Simulation summary

Sr2Ca2IBr7 in Cm | DD-r²SCANH | calculated smallest direct gap: 6.873 eV
MgCd₅S₆ in C222 | DFT (LDA) | calculated smallest direct gap: 1.153 eV
PbHfO3 in R3m, at 5 GPa | DFT-HSE06 | calculated smallest direct gap: 4.080 eV; vs experiment: PbHfO3 (perovskite, Pbam) at ambient pressure: band gap = 3.4 eV (optical measurement)
Bi₃O₄I in P4/mmm | r²SCANh | calculated smallest direct gap: 2.686 eV
Sc₈Te₇S₅ in C2 | GW (G0W0 from r²SCAN) | calculated smallest direct gap: 1.410 eV
Sr2IrH5 in I4mm | DFT-r2SCAN | calculated smallest direct gap: 0.818 eV
Pb₅Se₄Te in R3m | DFT-PBEsol | calculated smallest direct gap: 0.934 eV
LaScInN₃ in P2/m | AM05 | calculated smallest direct gap: 0.698 eV
LiCuSc₂Se₄ in I-42m, +1.8% shear deformation between [100] and [001] | DFT-HSE06 | calculated smallest direct gap: 2.639 eV
CsGaPH in P3m1 | DFT-r2SCAN | calculated smallest direct gap: 1.797 eV
CZGS in I-4, at the lattice parameters of Cu₂ZnSnS₄ | DFT-PBEsol | calculated smallest direct gap: 0.341 eV; vs experiment: unstrained Cu2ZnGeS4 (I-4): band gap = 2.07 eV (300 K, optical transmission)
LiAgGa₂Se₄ in I-42m | BEEF-vdW | calculated smallest direct gap: 0.646 eV; vs experiment: Li0.5Ag0.5GaSe2 (alloy, I-42d): band gap = 2.2 eV
strontium trisulfide in P-42₁m | DFT-HSE06 | calculated smallest direct gap: 2.644 eV
Cd₄SSeTe₂ in P3m1 | DFT-PBEsol (remark: doubtful: the gap is so narrow that the bands may be crossed or inverted) | calculated smallest direct gap: 0.077 eV
trifluorosilane in Cmc2₁ | r²SCAN+rVV10 | calculated smallest direct gap: 9.014 eV
SnGeSi₃ in R3m | HSEsol | calculated smallest direct gap: 0.362 eV
RbYSnBr6 in P312 | DFT-HSE06 | calculated smallest direct gap: 4.311 eV
lithium indium sulfide in Pmn2₁ | DFT-r2SCAN | calculated smallest direct gap: 1.677 eV; vs experiment: LiInS2 (Pna21): band gap = 3.57 eV (298 K)
Al2B3N5 in I-4m2, at 2 GPa | DD-PBE0 | calculated smallest direct gap: 5.153 eV
Cu₂MgCl₄ in P-42m | DFT-r2SCAN | calculated smallest direct gap: 2.054 eV
KB₃S₅ in P1, uniaxial strain ∥ [010]: -2.4% | r²SCAN+D3(BJ) | calculated smallest direct gap: 2.860 eV
rutile stannic oxide in P4₂/mnm, (100) biaxial strain, ε = -0.75% | HISS | calculated smallest direct gap: 4.487 eV | energy relative to the unstrained cell: 1.388 meV/atom | mean in-plane stress, positive in tension: -2.525 GPa; vs experiment: unstrained SnO2 (P42/mnm): band gap = 3.5 eV (approximate)
Mg₃CdS₄ in P-43m, uniaxial strain ∥ [001]: -0.75% | DFT (LDA) | calculated smallest direct gap: 2.433 eV
CuAlSTe in Cc | DFT-HSE06 | calculated smallest direct gap: 2.489 eV
Ca6S5Se in C2/m | DFT-HSE06 | calculated smallest direct gap: 3.953 eV
rock-salt strontium sulphide in Fm-3m, uniaxial strain ∥ [111]: -0.8% | DFT-HSE06 | calculated smallest direct gap: 3.967 eV; vs experiment: unstrained SrS (NaCl type, Fm-3m): smallest direct gap = 4.83 eV (single crystal, 2 K, direct gap at X point)
8H-SiC in P63mc, at 7.5 GPa | DFT (LDA) | calculated smallest direct gap: 2.809 eV; vs experiment: SiC (3C, F-43m) at ambient pressure: smallest direct gap = 6.0 eV (298 K)
Sn₂GeSiO₈ in C2/m | DFT-HSE06 | calculated smallest direct gap: 3.458 eV
Rb₂AgIrCl₆ in P-3m1 | DFT-PBEsol | calculated smallest direct gap: 1.858 eV
Ba₂SrCaS₄ in P2/m, uniaxial strain ∥ [100]: +0.75% | HLE17 | calculated smallest direct gap: 3.147 eV
B₃N₂P in I-4m2, under 12 GPa | DSH | calculated smallest direct gap: 2.623 eV
Mg₂PbI₆ in C2/m | DFT-HSE06 | calculated smallest direct gap: 3.836 eV | hole mass (harmonic mean over directions): 0.861 m_e